rock-salt NaBr, -1.5% biaxial strain in the (111) plane | PET-MAD-S 1.6 (machine-learned potential) | strain energy per atom: 1.484 meV atom⁻¹ | mean in-plane stress σ$_{∥}$ (positive = tensile): -0.603 GPa
InGa2Al3N6 (Pm) | r2SCAN (remark: without LO-TO splitting) | highest Γ-point phonon frequency: 770 1/cm
AgYO$_{2}$ (P6$_{3}$/mmc, #194), -1.5% biaxial strain in the (11-20) plane | PBEsol | (11$\bar{2}$0) out-of-plane strain: 1.304 %
Zn$_{6}$SSe$_{4}$Te (P3m1, #156) | HSE06 | calculated minimum direct band gap: 1.409 eV
Ba2HgCuO4 (P4/mmm), +2.4% biaxial strain in the (100) plane, other dimensions held | PBEsol | average nearest-neighbour interatomic distance: 2.163 Å | minimum first-shell distance around Hg: 2.002 Å | longest Hg bond length in the first coordination shell: 2.002 Å
InAlP$_{2}$ (P3m1, #156) | PBEsol | ρ$_{calc}$: 3.708 g/cm³ | average nearest-neighbour interatomic distance: 2.412 Å | length of lattice vector a: 3.999 Å | lattice constant c: 6.588 Å | mean bond length between the In site and its 4 nearest neighbours: 2.512 Å
GaBP$_{2}$ (R3m, #160), +2% biaxial strain in the (0001) plane | PBE | length of lattice vector a: 3.616 Å | lattice constant c: 17.62 Å | ρ$_{calc}$: 3.557 g/cm³ | average nearest-neighbour interatomic distance: 2.098 Å | minimum first-shell distance around Ga: 2.289 Å | longest Ga bond length in the first coordination shell: 2.363 Å
GaAl$_{2}$N$_{2}$As (Imm2, #44) | PBE | transverse acoustic velocity v$_{T}$ in polycrystalline form: 3.841 km s⁻¹ | Debye temperature from elastic constants: 527.1 K
Se$_{2}$S (C2, #5), -1% biaxial strain in the (001) plane | PBE+D3(BJ) | mean atomic volume: 23.5 Å3/atom
Pb$_{3}$STe$_{2}$ (I4/mmm, #139), I4mm order | PBEsol | calculated E$_{gap}$: 0.16 eV
YZnGaO$_{4}$ (R3m, #160) | PBE | m$_{h}$* (harmonic average over directions): 1.677 mₑ | isotropic shear modulus μ (Hill approximation): 57.12 GPa | Young's modulus (Voigt–Reuss–Hill average): 151.6 GPa | C11: 216.9 GPa | C12: 101.8 GPa
Sr$_{4}$MnRe$_{2}$O$_{12}$ (R3m, #160) | PBE+U | maximum local spin moment: 4.430 μ_B
In$_{2}$Ga$_{3}$AlN$_{6}$ (Cm, #8), -1.2% biaxial strain in the (100) plane | HSE06@PBE | calculated E$_{gap}$: 2.08 eV
HfSiC2 (R3m) | PET-OMat-S (machine-learned potential) (remark: doubtful: the cell is unstable against strain in DFT) | C44: 20.23 GPa | ν (Hill average): 0.350
InAlPSb (P3m1, #156), +1.5% biaxial strain in the (11-20) plane | PET-OMAD-S (machine-learned potential) | strain energy per atom: 3.955 meV atom⁻¹ | mean in-plane stress σ$_{∥}$ (positive = tensile): 1.581 GPa
zinc-blende InP (F$\bar{4}$3m, #216) | r2SCAN | isotropic shear modulus μ (Hill approximation): 34.58 GPa | Young's modulus (Voigt–Reuss–Hill average): 88.83 GPa | C11: 98.52 GPa | C12: 53.75 GPa | C44: 46.28 GPa [experiment: shear modulus 34 GPa, Young's modulus 93.8 GPa (zincblende, isotropic polycrystal average), C11 102.2 GPa (zinc blende, 300 K), C12 58 GPa (cubic, single crystal, 298 K), C44 46 GPa]
TaTiAl$_{6}$ (C2/m, #12) | PBE (remark: doubtful: it includes the strain energy of another functional's geometry) | formation enthalpy: -0.37 eV/atom
Be$_{3}$MgO$_{4}$ (Pm, #6) | PBEsol | m$_{e}$*: 0.49 mₑ
Ti2VTa2C5 (R-3m) | PBE | length of lattice vector a: 3.091 Å | lattice constant c: 37.66 Å | ρ$_{calc}$: 9.088 g/cm³ | average nearest-neighbour interatomic distance: 2.174 Å | minimum first-shell distance around C: 2.131 Å | longest C bond length in the first coordination shell: 2.217 Å
TiPtSe$_{4}$ (P2/m, #10), on the lattice of TiPtS4 | r2SCAN (remark: doubtful) | D(E) averaged from about 0.2 eV below to about 0.2 eV above E$_{F}$: 0.192 states/eV per atom
GeBi$_{2}$Te$_{4}$ (I$\bar{4}$m2, #119) | GFN1-xTB (tight binding) (remark: without LO-TO splitting) | highest Γ-point phonon frequency: 148 1/cm [experiment: GeBi2Te4 (R-3m): highest zone-centre phonon 152 cm⁻¹ (single crystal, 300 K, Raman scattering)]
BaTiTe$_{2}$H$_{2}$ (Pmm2, #25) | PBE | mean atomic volume: 20.3 Å3/atom
rhombohedral LaGaO$_{3}$ (R$\bar{3}$c, #167), started as R-3c | PBE | formation enthalpy: -2.64 eV/atom
BiSbSe2Te (R3m) | GW (G0W0 from PBE) | calculated E$_{gap}$: 0.57 eV [experiment: BiSbSe2Te (alloy, R-3m): band gap 0.16 eV (300 K, onset of infrared transmittance)]
Zn$_{2}$Hg$_{2}$Se$_{3}$Te (Pm, #6), -2.4% uniaxial strain along [100] | PBEsol | mean atomic volume: 26.6 Å3/atom
ZrGeO$_{4}$ (Cmmm, #65), +2% uniaxial strain along [100] | LDA | mean atomic volume: 10.9 Å3/atom [experiment: unstrained ZrGeO4 (I41/a): volume 10.41 Å³/atom (diffraction)]
baddeleyite-type NbNO (P2$_{1}$/c, #14), +1.5% uniaxial strain along [001] | PBE | mean atomic volume: 10.9 Å3/atom [experiment: unstrained NbNO (P21/c): volume 10.65 Å³/atom (diffraction)]
Pb$_{2}$HfTiO$_{6}$ (P4mm, #99), -0.8% biaxial strain in the (001) plane | PBE | m$_{h}$* (harmonic average over directions): 0.549 mₑ | strain energy per atom: 0.554 meV atom⁻¹ | mean in-plane stress σ$_{∥}$ (positive = tensile): -0.850 GPa
GaTe, 2D sheet, +2% biaxial strain in its plane | r²SCAN+rVV10 (remark: doubtful) | m$_{e}$*: 0.28 mₑ
Ti$_{2}$S$_{3}$Se, 2D sheet | PBEsol | ionisation energy: 6.23 eV
GaAl$_{6}$NAs$_{6}$ (Cm, #8) | PBEsol | m$_{h}$* (harmonic average over directions): 0.209 mₑ
MnCoPt2Ni4 (Pmm2) | TPSS | D(E) averaged from about 0.2 eV below to about 0.2 eV above E$_{F}$: 0.984 states/eV per atom | spin polarisation in the vicinity of the Fermi level: -58.97 % | maximum local spin moment: 3.593 μ_B